First-principles data

With perturbation theory (r2SCAN), we obtain for LiTaSe2 in R-3m, #166 (temperature: 300, bands: hse06, carriers: holes, doping: 19) a high-frequency dielectric constant used as input to AMSET of 11.8.

Calculations on Ca2C12As in P-3m1 with DFT-r2SCAN yield an enthalpy of formation of -0.28 eV per atom.

With r2SCAN+rVV10, we obtain for AgTe in P-3m1, #164 an atomic volume of 27.4 Å3/atom. Measurements on AgTe (Pnma) find a volume of 25.74 Å³/atom (diffraction).

Calculations on Ir2B in P21/m, #11 with DFT-r2SCAN yield an atomic volume of 12.4 Å3/atom.

Calculations on LiMgGa in Pnma with DFT-r2SCAN yield a compression modulus of 40 GPa.

With DFT-r2SCAN, we obtain for Ir3PtGe4 in Pm, #6 an atomic volume of 15.8 Å3/atom.

With r2SCAN+rVV10, we obtain for Sr14Ge11N6 in Pmn21, #31 a shear modulus of 34 GPa and a Young's modulus of 84 GPa.

Calculations on Sr2AuO3 in C2/m, #12 with DFT-HSE06 yield a calculated Eg of 2.29 eV.

Calculations on YZr2N3 in I4/mmm with DFT-r2SCAN yield an atomic volume of 12.8 Å3/atom.

Calculations on Tb3Al in Pm-3m, #221 with DFT-r2SCAN yield a ρ_calc of 7.77 g/cm³ and a N(EF) of 0.96 per eV per atom.

Calculations on AgReO4 in I41/a with DFT-HSE06 yield a calculated smallest direct band-gap energy Eg,dir of 3.57 eV and a calculated Eg (with SOC) of 3.35 eV.

With DFT-r2SCAN, we obtain for Mg3Al13O2 in P-3m1, #164 a shear modulus of 51 GPa and a Young's modulus of 130 GPa.

Calculations on NbAsO4 in Pna21, #33 with DFT-r2SCAN yield an enthalpy of formation of -2.18 eV per atom.

With DFT-r2SCAN, we obtain for the (110) surface of Zn3Si2O7 in C2221 a surface energy γ of 0.91 J/m².

With r2SCAN+rVV10, we obtain for Cu11CoIn4S16 in P-4m2 (wavelength: 555, thickness: 200) a smallest principal plasma frequency ħω_p of 2.71 eV, a second-largest principal plasma energy ħω_p as a fraction of the largest of 0.96, a power reflection coefficient at 555 nm of 8 %, a plasmonic quality factor −ε1/ε2 at 555 nm of 0.00, a lightness index L* of 37 and a colour coordinate a* of 4.

With DFT-PBEsol, we obtain for a Mg3GeBr3(110) slab in Pm-3m, #221 a work function φ of 5.31 eV.

With DFT-r2SCAN, we obtain for YZnSi in P-6m2, #187 an enthalpy of formation of -0.72 eV per atom.

Calculations on Cs4Pd in Im-3m, #229 with r2SCAN+rVV10 yield a compression modulus of 6 GPa.

Calculations on Mg7Ge2Bi2 in P42/mmc, #131 (temperature: 300) with Boltzmann equation in PET-MAD, on a structure that the potential relaxed and DFT didn't yield an isotropic average of the lattice thermal conductivity κl at room temperature from MLP-based BTE calculations of 2.00 W/(m K), a lattice thermal conductivity along the most conductive direction at room temperature from the Boltzmann transport equation with a machine-learned potential of 2.34 W/(m K), a smallest eigenvalue of κ_lat (ML potential, phonon BTE, T = 300 K) of 1.82 W/(m K), a κL anisotropy (max/min) at room temperature from the phonon BTE with an ML potential of 1.29, an isotopically pure mean κL at room temperature (MLIP, BTE) of 2.03 W/(m K) and an average phonon linewidth as a percentage of frequency at room temperature from a BTE calculation with a machine learning potential (MLP) of 2.08 %.

With DFT-r2SCAN, we obtain for Cs2MnFe3As4 in C222 an atomic volume of 25.0 Å3/atom.

With DFT-r2SCAN, we obtain for NaCl-type PaC an atomic volume of 16.4 Å3/atom.

Calculations on LuBiO2 in R-3m with DFT-r2SCAN yield a shear modulus of 46 GPa and a Young's modulus of 122 GPa.

Calculations on KAcTe2 in Fd-3m with r2SCAN+rVV10 yield a compression modulus of 28 GPa.

With Boltzmann equation in PET-MAD, on a structure that the potential relaxed and DFT didn't, we obtain for Cs2Zn3Se4 in Ibam, #72 (temperature: 300) a fractional contribution of the wave-like channel to κph at room temperature from the BTE using a machine-learning potential (MLP) of 15.75 %, a relative contribution of four-phonon processes to the scattering of heat-carrying modes at room temperature, from the Boltzmann transport equation with a machine-learned potential of 14.1 %, a phonon MFP at 50% of cumulative κL at room temperature from the Boltzmann transport equation with an MLIP of 11.9 nm, a MLIP lattice thermal conductivity in the a direction at room temperature from the phonon BTE of 1.07 W/(m K), a lattice thermal conductivity κb at room temperature from BTE calculations with an ML potential of 1.01 W/(m K) and a lattice thermal conductivity along [001] at room temperature obtained by solving the BTE with MLIP force constants of 0.65 W/(m K).